According to PBE, hexagonal WMoN2 (P-6m2, hexagonal) has a DOS within ~0.2 eV of E_F of 0.535 states/eV per atom and a mean magnitude of the group velocity on the Fermi surface of 6.372 10⁵ m/s.
At the r²SCAN+rVV10 level, trigonal GeBi3SbTe7 (P3m1, trigonal) ((0001) in-plane biaxial strain of +2.4%) shows a V/N of 33.8 Å³ per atom.
According to r2SCAN, Zr2TiPdSi4 (Pm) (-1.2% biaxial strain in the (010) plane) has a d_max from Zr to its first coordination shell of 2.910 angstrom and a strain perpendicular to the (010) plane of 0.944 %.
According to PBEsol, monoclinic Ni3Co4TiSi4 (Pm, monoclinic) has a DOS within ~0.4 eV of E_F of 0.703 states/eV per atom.
According to vdW-DF-C09, tetragonal RhRe (P4/mmm, tetragonal) has a V/N of 14.0 Å³ per atom.
At the r2SCAN level, Al2AsP (P-4m2) shows a B_0 of 83 GPa.
At the PBEsol level, trigonal GeSi3O8 (P321, trigonal) (P321 site ordering, fraction of unlike pairs = 50%) shows a ΔE vs. P3 order of 0.045 meV/atom.
At the LDA level, hexagonal GeTiO4 (P63mc, hexagonal) shows a V/N of 22.1 Å³ per atom.
According to PBEsol, monoclinic VHfO4 (P21, monoclinic) ((010) in-plane biaxial strain of +1%) has a DOS within ~0.4 eV of E_F of 0.403 states/eV per atom, a spin polarisation near the Fermi level of 96.89 % and a maximum spin magnetic moment on a single atom of 0.989 Bohr magnetons.
At the HSE06@PBE level, orthorhombic Al3B3As4P2 (Amm2, orthorhombic) shows a calculated E_g (direct) of 1.070 eV.
At the Stillinger-Weber (force field) level, monoclinic Zn6STe5 (Cm, monoclinic) ((010) in-plane biaxial strain of +2%) shows an E(ε) − E(0) of 6.824 meV/atom and an average in-plane stress (tensile positive) of 2.027 GPa.
According to r2SCAN, trigonal Ta2NbO6 (P-3m1, trigonal) (remark: without LO-TO splitting) has a highest phonon wavenumber at q = 0 (without LO–TO splitting) of 623 cm-1.
According to PET-OMat-S (machine-learned potential), monoclinic Si2CGe (Pm, monoclinic) (uniaxially strained by +0.8% along [001]) has a V/N of 15.7 Å³ per atom.
According to SevenNet-0+D3(BJ) (machine-learned potential), normal spinel SnZn2O4 has a formation energy of -1.51 eV atom⁻¹.
According to PBEsol, a free-standing 2D crystal of WCu2S4 (uniaxial ΔL/L_0 = +1% along the in-plane direction orthogonal to a shortest lattice vector) has an electron affinity of 4.12 eV.
At the PBE level, tetragonal CuPbSe2 (P4/mmm, tetragonal) shows a formation energy of -0.09 eV atom⁻¹.
At the PBEsol level, rhombohedral Ga2InScO6 (R3, rhombohedral) ((0001) in-plane biaxial strain of -0.75%) shows a calculated E_g (direct) of 3.004 eV.
According to MACE-MPA-0 (machine-learned potential), Sr2ZrRuO6 (I4/m) (-4.5% biaxial strain in the (001) plane, other dimensions held) has an E(ε) − E(0) of 61.79 meV/atom and an average in-plane stress (tensile positive) of -18.12 GPa.
At the LAK level, rhombohedral PbGe2C (R3m, rhombohedral) shows a DOS within ~0.2 eV of E_F of 0.065 states/eV per atom.
At the PBE0@PBE level, ZnSnN2 (R-3m) shows a calculated E_g (direct) of 2.245 eV.
At the PBEsol level, V (Im-3m) shows a V/N of 13.0 Å³ per atom. As measured, it has a volume of 13.83 Å³/atom (298 K, diffraction).
At the PBE level, monoclinic NbTaTi2O8 (C2/m, monoclinic) (remark: doubtful) shows a maximum spin magnetic moment on a single atom of 0.398 Bohr magnetons.
At the PBEsol level, trigonal Ga3PAs2 (P3m1, trigonal) shows a unit cell dimension a of 3.950 angstrom, a cell parameter along the c axis of 19.34 angstrom, a theoretical density of 4.957 g/cm³, a mean nearest-neighbour distance of 2.400 angstrom, a shortest bond length from Ga to its first coordination sphere of 2.355 angstrom and a d_max from Ga to its first coordination shell of 2.450 angstrom.
According to HSE06, Ga2CS (R3m) has a calculated E_g (direct) of 2.275 eV.